DFT results

| formula | symmetry | case | method | remark | result | experiment |
|---|---|---|---|---|---|---|
| BiNa2O6Sb | R3, no. 146 | - | DFT-PBEsol | doubtful | orientationally averaged effective hole mass (harmonic average) 4.316 m0 | - |
| ordered InP0.5As0.5 | P-4m2, no. 115 | ε_biax = +2.25% in the (001) plane | PET-OMat-S (machine-learned potential) | without LO-TO splitting | highest optical phonon frequency at Γ 271 cm^-1 | - |
| W2Mo2Ge3Si5 | Amm2 | - | DFT-PBE | - | formation energy -0.20 eV atom⁻¹ | - |
| La2O6PbTi | R-3, no. 148 | - | DFT-PBE | - | mean atomic volume 15.4 Å3/atom | - |
| CuMnSb | I-4m2, no. 119 | -4.5% [100] uniaxial strain | DFT-PBE | - | N(E) within ~0.4 eV of EF 0.337 states/eV per atom; largest on-site spin moment 4.294 Bohr magnetons | unstrained CuMnSb (cubic half-Heusler, F-43m): ordered moment 3.9 μB (for Mn) |
| ordered Hf0.125Ti0.875Si | Pmmm, no. 47 | - | DFT-PBE | - | N(E) within ~0.4 eV of EF 0.586 states/eV per atom | - |
| ordered Si0.5Ge0.5 | Cm, no. 8 | ε_biax = +0.8% in the (010) plane | GFN1-xTB (tight binding) | - | mean atomic volume 23.3 Å3/atom | - |
| ordered Ta0.5Nb0.5C | P-6, no. 174 | - | PET-MAD-S 1.6 (machine-learned potential) | - | bulk modulus 268 GPa | - |
| CuGeIn2O6 | P-6m2, no. 187 | - | PBEsol+D3(BJ) | - | calculated energy gap 0.00 eV | - |
| O9Pb3Ti2Zr | P4/mmm, no. 123 | - | DFT-PBEsol | - | orientationally averaged effective hole mass (harmonic average) 0.416 m0 | - |
| AuO2Pb | P63/mmc, no. 194 | +1.6% [0001] uniaxial strain | DFT-PBEsol | - | N(E) within ~0.2 eV of EF 0.369 states/eV per atom; energy difference ΔE with respect to the unstrained lattice 1.786 meV per atom; longitudinal stress in uniaxial tension (+) or compression (−) 1.966 GPa | - |
| AgLi2 | P6/mmm, no. 191 | - | DFT-PBE | - | mean atomic volume 16.3 Å3/atom | - |